Simulation summary

| Compound | Symmetry | System | Theory | Remark | Calculated band gap [eV] | experimental value |
|---|---|---|---|---|---|---|
| Heusler Fe2MnGa | - | - | PBEsol | not the ground state | 0.00 | - |
| ScVO4 | P2/c | at 6 GPa | r2SCAN | - | 2.19 | ScVO4 (I41/amd) at ambient pressure: optical gap 3.49 eV (77 K, lowest band of the luminescence excitation spectrum) |
| tetragonal Na2LiSbSe4 | #82 | - | rMGGAC | - | 2.35 | - |
| trigonal PtSi4C4Sn | #156 | under biaxial strain of +1% in the (11-20) plane | MS2 | - | 0.00 | - |
| tetragonal Co2PtNiAl2 | #99 | - | HSEsol | doubtful: the cell isn't fully relaxed | 0.00 | - |
| half-Heusler HfRhAs | - | - | M08-HX | - | 3.25 | - |
| rhombohedral CdTlPSe | #160 | lattice parameters set to CdInPSe values | GAM | doubtful: the gap is so narrow that the bands may be crossed or inverted | 0.05 | - |
| trigonal arsenic triselenide | #164 | under biaxial strain of +0.8% in the (0001) plane | mBJ | - | 0.80 | unstrained As2Se3 (amorphous): optical gap 1.76 eV (298 K, Tauc gap) |
| rhombohedral Pb4Cd2SnTe7 | #160 | - | AM05 | doubtful: the gap is so narrow that the bands may be crossed or inverted | 0.03 | - |
| rhombohedral Sn2Bi2STe4 | #160 | - | HSE06 | - | 0.59 | - |
| CuAu-ordered copper aluminum diselenide | - | - | sX-LDA | - | 1.88 | CuAlSe2 (I-42d): band gap 2.67 eV (295 K) |
| VPt3 | Pm-3m | +1% uniaxial strain along [111] | r2SCAN+SOC | - | 0.00 | - |
| orthorhombic Rb2NaAgTiSe4 | #21 | - | HSE06 | - | 2.36 | - |
| MgScInZn | Pmmm | - | HSE06 | - | 0.00 | - |
| Cd2Zn3S3Se2 | Imm2 | +3% biaxial strain in the (010) plane | HSE06 | - | 1.97 | - |
| tetragonal TiIrRhIn | #119 | under biaxial strain of -0.5% in the (001) plane | r2SCAN | - | 0.00 | - |
| tetragonal AgInCl4 | #82 | P = 3 GPa | r2SCAN+D3(BJ) | - | 2.72 | - |
| SnPbSeTe | P63mc | - | GW (G0W0@r2SCAN) | - | 1.04 | - |
| hexagonal zirconium disulfide | #186 | lattice parameters set to SnS2 values | r2SCAN+D3(BJ) | - | 1.31 | unstrained ZrS2 (P-3m1): band gap 1.82 eV |
| Ga2BP3 | P3m1 | -2.4% uniaxial strain along [0001] | HSE06 | - | 1.61 | - |
| trigonal AlIn6GaN8 | #156 | lattice parameters set to ScIn6GaN8 values | HSE06 | - | 1.00 | - |
| orthorhombic MgHgBeS3 | #44 | - | PBEsol | - | 1.53 | - |
| monoclinic ZnN6 | #14 | under biaxial strain of +2% in the (001) plane | Hartree-Fock | - | 12.56 | - |
| cubic Ca6SnO8 | #225 | P = 4.5 GPa | HSE06 | - | 5.08 | - |